Relaxed structures from a DFT study of interstitial H in MgO (Fm-3m)

They can include metastable forms and reference structures, such as a clean host or a free molecule. Learned potentials proposed many of the starting structures, and made any amorphous part.

A periodic cell (HMg39O39, charge +1), relaxed in r2SCAN with forces of up to 0.42 eV/Å left:
79
Lattice="-6.306 4.204 6.306 -6.306 -6.306 4.204 6.306 4.204 6.306" pbc="T T T"
O -2.102 -2.097 2.081
Mg -2.079 0.006 2.109
O 0.015 0.005 2.087
Mg 2.104 1.987 3.972
Mg -4.192 -4.201 4.178
O -4.191 -2.094 4.199
Mg -2.092 -2.096 4.2
Mg -4.192 0.01 4.208
O -2.094 0.002 4.204
Mg -0.006 -0.008 4.195
O -4.192 2.104 4.203
Mg -2.092 2.103 4.197
O 0.029 2.085 4.197
H 2.148 2.805 5.564
O -4.191 -4.209 6.238
Mg -6.31 -4.201 6.277
O -6.281 -2.103 6.311
Mg -4.193 -2.102 6.277
O -2.105 -2.106 6.315
Mg -6.285 -0.006 6.303
O -4.193 -0.015 6.32
Mg -2.099 -0.005 6.307
O 0.021 0.013 6.3
O -6.286 2.105 6.3
Mg -4.192 2.105 6.291
O -2.098 2.104 6.3
Mg -0.055 2.104 6.302
O 2.115 2.125 6.269
O 4.191 4.208 6.318
O -8.386 -2.1 8.403
Mg -6.286 -2.116 8.417
Mg -2.092 -2.11 8.421
Mg -8.395 0 8.394
O -6.282 -0.004 8.404
Mg -4.192 0.033 8.402
O -2.104 -0.001 8.406
Mg 0.007 0.002 8.399
Mg -6.29 2.108 8.404
O -4.192 2.112 8.393
Mg -2.091 2.109 8.403
O 0.025 2.107 8.387
Mg -4.19 4.176 8.351
O -2.091 4.209 8.394
Mg 0.001 4.208 8.411
O 2.114 4.22 8.413
O -4.186 -2.216 8.522
Mg 2.114 2.122 8.462
O -10.497 -2.095 10.485
Mg -8.396 -2.092 10.498
O -6.272 -2.093 10.519
O -8.395 0.008 10.487
Mg -6.316 0.031 10.502
Mg -2.072 0.031 10.501
O 0.009 0.009 10.494
O -4.194 0.064 10.513
O -6.303 2.113 10.504
Mg -4.19 2.114 10.5
O -2.079 2.115 10.505
Mg 0.016 2.11 10.504
O -4.194 4.197 10.491
Mg -2.076 4.199 10.499
O 0.015 4.207 10.506
O -2.116 6.294 10.502
Mg 0.013 6.307 10.503
Mg -4.199 -1.872 10.624
Mg -8.377 0 12.579
O -6.291 0.006 12.607
Mg -4.189 0.043 12.646
O -2.088 0.007 12.606
Mg -6.305 2.104 12.611
O -4.193 2.103 12.613
Mg -2.081 2.107 12.612
Mg -4.192 4.137 12.593
O -2.1 4.22 12.602
Mg -2.015 6.303 12.611
O -6.3 2.103 14.707
Mg -4.19 2.104 14.714
O -4.194 4.235 14.677
Mg -6.291 2.113 16.802
